Calculated properties

formula, space group, expt., method, remark, formation energy [eV/atom]
Pd2Si, R-3m, Pd2Si (P-62m): formation enthalpy = -240 kJ/mol (298 K), HSE06 hybrid DFT, doubtful: it includes the strain energy of another functional's geometry, -0.8
anti-rutile Ti2N, -, formation enthalpy = -397.4 kJ/mol (handbook value quoted as experimental), PET-MAD-S 1.6 (machine-learned potential), -, -1.5
Ca2MgSbAs, Cmc2_1, -, r2SCAN meta-GGA, -, -1.2
Sr3Au2Mg2P4, P-3m1, -, OFR2, -, -1.0
Sn2Nb2O7, C2/m, -, HSE06 hybrid DFT, -, -2.1
CaAg2SiSe4, I-42m, -, SevenNet-0 (machine-learned potential), -, -0.7
AuSn2In, I4/mmm, -, r2SCAN meta-GGA, -, 0.1
Ti2V4CN5, P3m1, -, r2SCAN meta-GGA, -, -1.2
Zr3Co4Zn, R-3m, -, r2SCAN+rVV10, -, -0.3
Ba2WAlO6, Fm-3m, -, HSE06 hybrid DFT, -, -2.7
LiSrP, P4/nmm, -, r2SCAN+SOC, -, -1.2
Na2MgSiTe4, I-42m, -, GGA-PBEsol, -, -0.6
AuCuInGaTe2Se2, P1, -, HSE06 hybrid DFT, -, -0.4
NiPd4Al5, P4/mmm, -, DFT-LDA, doubtful: it includes the strain energy of another functional's geometry, -0.8
Sn3ZnSSe3, R3m, -, vdW-DF2, doubtful: it relaxed to a cell whose proportions differ from the given one's by over 8%, -0.5
Ca3SeTe2, Immm, -, PET-MAD-S 1.6 (machine-learned potential), -, -2.1
PdMn3B2, Fmm2, -, r2SCAN+rVV10, -, -0.2
Ge3Te4, R-3m, -, HSE06 hybrid DFT, doubtful: it includes the strain energy of another functional's geometry, 0.0
Ga5N3P2, R-3m, -, PET-OMAD-S (machine-learned potential), -, 0.0
W2InGaO8, Imm2, -, r2SCAN meta-GGA, -, -2.0
Cs6OTe2, P-3m1, -, GGA-PBEsol, -, -1.1
La2Au2SbP, P3m1, -, TM, doubtful: it includes the strain energy of another functional's geometry, -0.9
SrAuSF, P4/nmm, -, GGA-PBEsol, -, -1.9
BaScPd2Ga2, P-3m1, -, r2SCAN+SOC, -, -0.8